DFT results

[RPA@r2SCAN] CsLaSeTe [R3m]: energy of formation = -1.83 eV/atom
[r2SCAN] tetragonal Pt2Si: density of states within about 0.2 eV of the Fermi level = 0.238 states/eV per atom, mean Fermi velocity = 11.06 10⁵ m/s, shear modulus (Hill average) = 70.13 GPa, Young's modulus (Hill average) = 190.8 GPa, elastic constant C11 = 315.4 GPa, elastic constant C12 = 218.1 GPa
[BEEF-vdW] MgPbSnS3 [P3m1]: elastic Debye temperature = 275.5 K
[MACE-MPA-0 (machine-learned potential)] BaFePdP2 [F222]: volume = 20.0 Å³/atom
[PBEsol] orthorhombic W2CoAg [Pmm2], at a pressure of 6 GPa: volume = 14.0 Å³/atom
[GW (G₀W₀@r2SCAN)] triclinic C4H5NO4S [P-1], (100) in-plane biaxial strain of -1%: calculated smallest direct gap = 6.676 eV
[PBEsol] TiNb6Pb [Amm2]: density of states within about 0.2 eV of the Fermi level = 1.029 states/eV per atom
[r2SCAN] BaPtGe [P213], -3% biaxial strain in the (001) plane: density of states within about 0.4 eV of the Fermi level = 0.275 states/eV per atom, energy relative to the unstrained cell = 13.41 meV/atom, mean in-plane stress, positive in tension = -2.657 GPa
[PET-OMAD-S (machine-learned potential)] cubic AlYZn2 [Fm-3m]: shear modulus (Hill average) = 27.04 GPa, Young's modulus (Hill average) = 72.43 GPa, elastic constant C11 = 101.0 GPa, elastic constant C12 = 62.11 GPa, elastic constant C44 = 33.75 GPa, Poisson's ratio (Hill average) = 0.339
[PBEsol] tetragonal TaRh2Al [P4/mmm], [110] axis strained uniaxially by -2%: volume = 14.2 Å³/atom
[PET-OMAD-S (machine-learned potential)] cubic Nb3Se [Pm-3n]: bulk modulus = 160 GPa
[PET-OMat-S (machine-learned potential)] Na3PuO4 [Fmmm], +1.2% biaxial strain in the (001) plane: lowest optical phonon at the zone centre (negative if imaginary) = 20.77 cm⁻¹
[r2SCAN] orthorhombic TiVGe2 [Pmm2], (100) in-plane biaxial strain of -1.5%: lattice constant a = 2.996 Å, lattice constant b = 4.040 Å, lattice constant c = 4.967 Å, density = 6.741 g/cm³, mean distance to the nearest neighbour = 2.624 Å, shortest distance from V to its first shell of neighbours = 2.611 Å
[r2SCAN] AgCuAuI2Br2 [Aem2]: energy of formation = -0.33 eV/atom
[r2SCAN] rutile WO2 [P42/mnm], at a pressure of 1.5 GPa: density of states within about 0.2 eV of the Fermi level = 0.293 states/eV per atom
[r2SCAN] rhombohedral CeIr3 [R-3m], [11-20] axis strained uniaxially by -1.6%: volume = 17.8 Å³/atom; vs experiment: unstrained CeIr3 (R-3m): volume = 17.65 Å³/atom (diffraction)
[HISS] tetragonal TiW4 [I4/m]: calculated band gap = 0.00 eV
[r2SCAN] AgSbS2 [Pnma], +1% biaxial strain in the (010) plane: mean electron mass = 0.36 m_e
[SG4] triclinic C16H4Cl4N4 [P-1] (remark: doubtful): mean electron mass = 3.66 m_e
[HSE06] trigonal BaFeSeO6 [P312], constrained to the BaFeTeO6 lattice: largest spin moment on one atom = 2.107 μB
[r2SCAN] tetragonal Hg2PbSiAs4 [I-42m]: energy of formation = 0.04 eV/atom
[HSE12] orthorhombic Ir2Rh4Al3Ga3 [Pmmm], [100] axis strained uniaxially by +1.6%: energy relative to the unstrained cell = 3.101 meV/atom, uniaxial stress, positive in tension = 4.254 GPa
[r2SCAN] rhombohedral SnC14Si [R3m]: volume = 7.4 Å³/atom
[LDA] tetragonal Na2HI [P4/mmm]: hole mass (harmonic mean over directions) = 1.154 m_e, median energy of the optical transitions = 5.841 eV, shear modulus (Hill average) = 11.81 GPa, Young's modulus (Hill average) = 29.70 GPa, elastic constant C11 = 38.52 GPa